Simulation summary

| compound | symmetry | case | experimental value | theory | remark | magnetization M [μ_B/atom] |
|---|---|---|---|---|---|---|
| Fe₅NiPt₂ | Cmmm | - | - | PBEsol | - | 1.87 |
| B₂Fe₅P | I4/mcm | +4.5% biaxial strain in the (001) plane, other dimensions held | unstrained B2Fe5P (tetragonal Cr5B3-type, I4/mcm): saturation moment per atom = 1.075 μB (single crystal, magnetisation) | rev-vdW-DF2 | - | 1.13 |
| Li2NiCr3O8 | R-3m | - | - | PBE+U | - | 0.57 |
| CaCd₄Sb₄Ti | P2/m | - | - | LDA | - | 0.17 |
| As₂CrFe | P3̄m1 | +0.5% biaxial strain in the (0001) plane | - | WC | - | 0.62 |
| CeTe3 | - | sheet | - | WC | doubtful | 0.17 |
| O₄RuTi | Cmmm | - | - | RPBE | - | 0.24 |
| half-Heusler BiCePd | - | - | - | r2SCAN | - | 0.33 |
| Ba₂O₆RuSn | P4/mmm | - | - | PBE | not the ground state | 0.20 |
| Cl₂Cr₂OS | Pmm2 | on the lattice of Cr2OSBr2 | - | SCAN | - | 1.00 |
| Co₈Fe₄Ge₃Zn | R3̄m | - | - | PBE | - | 1.35 |
| CrN | I4/mmm | - | - | PBE | - | 0.00 |
| YMn3Nb3Ge6 | P6mm | - | - | r2SCAN | - | 0.81 |
| Co₃FeNi₃Pt | P4̄m2 | - | - | PBE | - | 1.24 |
| NTi | P6̄m2 | - | - | PBEsol | - | 0.21 |
| Al₂FeMnSn₂ | P4̄m2 | -2.4% biaxial strain in the (001) plane | - | PBEsol | - | 0.42 |
| FeCoNi | I4mm | - | Fe0.333Co0.333Ni0.333 (alloy, Fm-3m): saturation moment per atom = 1.702 μB (5 K, SQUID magnetometry) | LDA | - | 1.57 |
| B27 BFe | - | - | saturation moment per atom = 0.56 μB (BFe type, bulk magnetic measurements) | r2SCAN | - | 0.96 |
| CuCrS2 | R-3m | - | - | r2SCAN | - | 0.00 |
| FeMn₃Ni₄ | Cmmm | - | - | LDA | - | 2.03 |
| AgFeOS | R3m | - | - | PBE | - | 0.62 |
| HfMoO₄ | P2₁/c | - | - | PBE | - | 0.33 |
| Co₅FeO₈ | R3̄m | - | - | PBE+U | - | 0.00 |
| FeCoF4 | Cmmm | -2.4% uniaxial strain along [010] | - | PBE | - | 0.21 |
| Ni₅Sc | P6/mmm | - | - | r2SCAN | - | 0.31 |
| Fe₃Mn₂ | Fmmm | - | - | PBEsol | - | 1.55 |
| Fe₃GaGeMn₃ | P4mm | +2.25% biaxial strain in the (001) plane, other dimensions held | - | r2SCAN | - | 2.06 |
| AlCo₂Cu₂ | I4/mmm | - | - | PBEsol | - | 0.29 |
| FeLa₂LiO₆ | R3̄ | -2.4% biaxial strain in the (0001) plane | - | PBEsol | - | 0.30 |
| Bi₂FeO₆Ru | R3 | - | - | LDA+U | - | 0.59 |
| Cs₄O₇V₂ | P6₃/mmc | - | - | r2SCAN | - | 0.00 |
| Au₂CoSn | Fm3̄m | - | - | PBEsol | not the ground state | 0.35 |